Computed values

Within PBEsol+DMFT, tetragonal RhCu4Al5 intermetallic (P4/mmm) is found to have a calculated energy band gap of 0.0 eV. As measured, unstrained Ag3PS4 (Pmn21) has a volume of 21.32 Å³/atom (diffraction). Within r²SCAN+D4, orthorhombic Ag3PS4 (Pmn2_1) (-1% equibiaxial strain in (100)) is found to have a cell volume per atom of 21 Å3/atom. tetragonal magnesium zinc selenide Mg4ZnSe5 (I-4m2) was studied in WC, where its cell volume per atom equals 26 Å3/atom. Within rVV10, monoclinic W2OF8 (C2/m) (under biaxial strain of +3.6% in the (001) plane, other dimensions fixed) is found to have a lowest zone-center optical phonon frequency (negative if imaginary) of 23.31 cm-1. Within r²SCAN, Mg2Cd2Se2TeS (P1) is found to have a ρ_calc of 4.358 g/cm³, an avg. NN distance r_NN of 2.562 Å, a lattice constant a of 6.087 Å, a b of 6.090 Å, a cell length c of 7.431 Å and an average distance from Te to its 4 nearest neighbors of 2.778 Å. monoclinic Sr2Cd4AlInSi2 (C2) was studied in OFR2, where its cell volume per atom equals 23 Å3/atom. Within r²SCAN, trigonal MgYCu2Ga2 intermetallic (P-3m1) (at the lattice parameters of MgYIr2Ga2) is found to have an electronic density of states near the Fermi level (within about 0.2 eV) of 0.476 states/eV per atom, an isotropically averaged Drude plasma energy of 5.611 eV, an intraband plasma frequency ω_p (E ∥ ab) of 5.653 eV, an intraband plasma frequency ω_p (E ∥ c) of 5.526 eV, an orientation-averaged ρλ product of 10.77 10⁻¹⁶ Ω m² and a ρ_0λ within the basal plane of 11.03 10⁻¹⁶ Ω m². orthorhombic lutetium aluminum oxide LuAlO3 (Imma) was studied in DD-r²SCANH, where its calculated energy band gap equals 7.5 eV. Within GGA-PBEsol, monoclinic W2V2Si3Ge (Pm) is found to have an electronic density of states near the Fermi level (within about 0.2 eV) of 0.599 states/eV per atom. orthorhombic Re4CoNiSn6 intermetallic (Immm) was studied in optPBE-vdW, where its ΔE_f equals 0.3 eV/atom. cubic Sr2Pb intermetallic (Fm-3m) was studied in PET-OMAD-S (machine-learned potential), where its longitudinal wave velocity of the polycrystalline aggregate equals 2.650 km s⁻¹, its transverse acoustic velocity v_T in polycrystalline form equals 1.475 km s⁻¹ and its Debye characteristic temperature from elastic data equals 140.1 K. monoclinic Cu2Te2S (C2/m) (under biaxial strain of +3% in the (001) plane, other dimensions fixed) was studied in optB86b-vdW, where its electronic density of states near the Fermi level (within about 0.2 eV) equals 0.460 states/eV per atom. hexagonal CuSn intermetallic (P6/mmm) was studied in GGA-PBEsol, where its lowest zone-center optical phonon frequency (negative if imaginary) equals 27.49 cm-1. hexagonal CaCdAsH (P6_3mc) was studied in HSE, where its calculated lowest direct bandgap equals 1.953 eV. trigonal cesium sodium cadmium arsenide CsNaCd2As2 (P-3m1) was studied in PET-OMat-S+D3(BJ) (machine-learned potential) (remark: doubtful: it relaxed to a cell whose proportions differ from the given one's by over 8%), where its lowest zone-center optical phonon frequency (negative if imaginary) equals 50.06 cm-1. Within HSEsol, trigonal gallium aluminum phosphide GaAl2P3 (P3m1) (1 GPa) is found to have a calculated lowest direct bandgap of 3.005 eV.